α-GaN, neutral vacancy on the Ga sublattice, 36-atom cell by PBE+D3(BJ) -> calculated widest gap near the Fermi level 1.396 eV, calculated gap between filled and empty levels 0.151 eV [experimental value: undoped GaN (wurtzite, P63mc): band gap = 3.4 eV (at Γ)]
TeO2 in P43212, neutral Te vacancy, 24-atom cell by HSE06@PBE -> calculated widest gap near the Fermi level 2.258 eV, calculated gap between filled and empty levels 2.258 eV [experimental value: undoped TeO2 (α, P41212): optical gap = 3.75 eV]
In$_{3}$P$_{2}$As in P3m1, neutral vacancy on the In sublattice (next to 4 P), 24-atom cell by DFT-PBEsol -> calculated widest gap near the Fermi level 0.298 eV, calculated gap between filled and empty levels 0.000 eV
InAlPSb in P3m1, Si substituting for P, 25% Si by DFT (LDA) -> calculated widest gap near the Fermi level 0.238 eV, calculated gap between filled and empty levels 0.000 eV
Na$_{5}$H$_{7}$Se$_{4}$O$_{18}$ in P$\bar{1}$, S replacing Se (site 1 of 2), 1 in 4 by PBE+D4 -> calculated widest gap near the Fermi level 3.513 eV, calculated gap between filled and empty levels 3.513 eV
W$_{4}$S$_{7}$Se in P3m1 by GFN1-xTB (tight binding) -> calculated widest gap near the Fermi level 1.233 eV, calculated gap between filled and empty levels 1.233 eV
TiSrO$_{3}$ in P4/mmm, Ta replacing Ti, under -0.75% of biaxial strain in the (001) plane, 1 in 8 by rSCAN -> calculated widest gap near the Fermi level 2.488 eV, calculated gap between filled and empty levels 0.000 eV [experimental value: undoped TiSrO3 (perovskite, Pm-3m): band gap = 3.1 eV (indirect)]
ZnHgCd$_{2}$S$_{4}$ in P3m1 by DFT-PBEsol -> calculated widest gap near the Fermi level 0.579 eV, calculated gap between filled and empty levels 0.579 eV
MnLi$_{2}$N$_{2}$ in P$\bar{3}$m1, neutral vacancy on the Mn sublattice, 45-atom cell by PBE0 (remark: doubtful) -> calculated widest gap near the Fermi level 1.063 eV
Mg4SnSiO8 in F-43m by DFT-r2SCAN -> calculated widest gap near the Fermi level 3.954 eV, calculated gap between filled and empty levels 3.954 eV
AlGaB$_{3}$N$_{5}$ in R3m by DFT (LDA) -> calculated widest gap near the Fermi level 2.383 eV, calculated gap between filled and empty levels 2.383 eV
Al$_{3}$ScN$_{4}$ in Pm, Si replacing N (site 2 of 4), 6.25% Si by DFT-HSE06 -> calculated widest gap near the Fermi level 1.701 eV, calculated gap between filled and empty levels 1.072 eV, net spin moment of the cell 1 μB, largest spin moment on one atom 0.217 μB
HfTiZr2O8 in P-42m by HSE03 -> calculated widest gap near the Fermi level 4.718 eV, calculated gap between filled and empty levels 4.718 eV
WMgSrBaO$_{6}$ in F$\bar{4}$3m by HSE06@PBE -> calculated widest gap near the Fermi level 4.604 eV, calculated gap between filled and empty levels 4.604 eV
AlGe21Si2 in P1 by r²SCAN+rVV10 -> calculated widest gap near the Fermi level 0.281 eV, calculated gap between filled and empty levels 0.000 eV
wurtzite AlN in P6$_{3}$mc, C replacing N, 1 in 24 by DFT-PBE -> calculated widest gap near the Fermi level 3.258 eV, calculated gap between filled and empty levels 0.385 eV [experimental value: undoped AlN (2H wurtzite, P63mc): band gap = 6.3 eV (direct)]
ZnLi$_{2}$Cl$_{4}$ in I4$_{1}$/amd, S replacing Cl, 1 in 16 by PBE0 (remark: doubtful) -> calculated widest gap near the Fermi level 3.830 eV, net spin moment of the cell 1 μB, largest spin moment on one atom 0.525 μB
BeBr2 in Ibam by PBEsol+D3 -> calculated widest gap near the Fermi level 5.233 eV, calculated gap between filled and empty levels 5.233 eV
CdTe in P3m1, neutral vacancy on the Cd sublattice, 36-atom cell by DFT-PBEsol -> calculated widest gap near the Fermi level 0.761 eV, calculated gap between filled and empty levels 0.000 eV [experimental value: undoped CdTe (cubic, F-43m): band gap = 1.44 eV (direct)]
Mo$_{2}$SeTe$_{3}$ in P3m1, Br replacing Se, 1 in 4 by DFT (LDA) -> calculated widest gap near the Fermi level 0.452 eV, calculated gap between filled and empty levels 0.000 eV
In4Se3S in P3m1 by HSE06@PBE -> calculated widest gap near the Fermi level 1.164 eV, calculated gap between filled and empty levels 1.164 eV
Pb$_{2}$SeTe in R$\bar{3}$m, neutral Te self-interstitial, 28-atom cell by DFT-PBEsol -> calculated widest gap near the Fermi level 0.253 eV, calculated gap between filled and empty levels 0.253 eV [experimental value: undoped PbSe0.5Te0.5 (alloy, Fm-3m): band gap = 0.3 eV (300 K, optical gap)]
B$_{2}$O$_{3}$-I, neutral vacancy on the O sublattice (site 2 of 2), 45-atom cell by HSE06@PBE -> calculated widest gap near the Fermi level 6.944 eV, calculated gap between filled and empty levels 6.944 eV [experimental value: undoped B2O3 (α, hexagonal, P3121): band gap = 9.0 eV]
Na$_{3}$KI$_{4}$ in Pm$\bar{3}$m, Te replacing I (next to 6 Na), 1 in 16 by mBJ -> calculated widest gap near the Fermi level 4.379 eV, calculated gap between filled and empty levels 0.000 eV
Ga5AlAs6 in P3m1, Ge substituting for Ga (site 1 of 5), 1 in 15 by RPBE -> calculated widest gap near the Fermi level 0.224 eV, calculated gap between filled and empty levels 0.000 eV
ZnCdMg$_{2}$O$_{4}$ in P4mm by PBE0@PBE -> calculated widest gap near the Fermi level 2.472 eV, calculated gap between filled and empty levels 2.472 eV
Zr$_{3}$HfO$_{8}$ in P$\bar{4}$2m, neutral Hf-on-Zr antisite defect (site 2 of 2), 24-atom cell by DFT-PBE -> calculated widest gap near the Fermi level 4.205 eV, calculated gap between filled and empty levels 4.205 eV
Ba$_{2}$KAsBr$_{2}$ in Amm2 by HSE06+D3(BJ)-ATM -> calculated widest gap near the Fermi level 1.686 eV, calculated gap between filled and empty levels 1.686 eV
PtAs2 in Pa-3 by PBE0 -> calculated widest gap near the Fermi level 1.429 eV, calculated gap between filled and empty levels 1.429 eV [experimental value: band gap = 0.8 eV (polycrystal, thermal gap, approximate, sintered sample, from 700-1000 K data, resistivity vs temperature)]
SnHfS$_{4}$ in P$\bar{3}$m1, neutral vacancy on the S sublattice (next to 3 Sn), 24-atom cell by PBE+D3(BJ) -> calculated widest gap near the Fermi level 0.543 eV, calculated gap between filled and empty levels 0.543 eV
Ge$_{5}$SiN$_{8}$ in I$\bar{4}$, neutral vacancy on the Ge sublattice (site 2 of 2), 28-atom cell by RPBE -> calculated widest gap near the Fermi level 1.510 eV, calculated gap between filled and empty levels 0.099 eV
Al$_{9}$Sc$_{9}$S$_{2}$N$_{16}$ in Cm, middle pair by LAK -> calculated widest gap near the Fermi level 2.723 eV, calculated gap between filled and empty levels 0.066 eV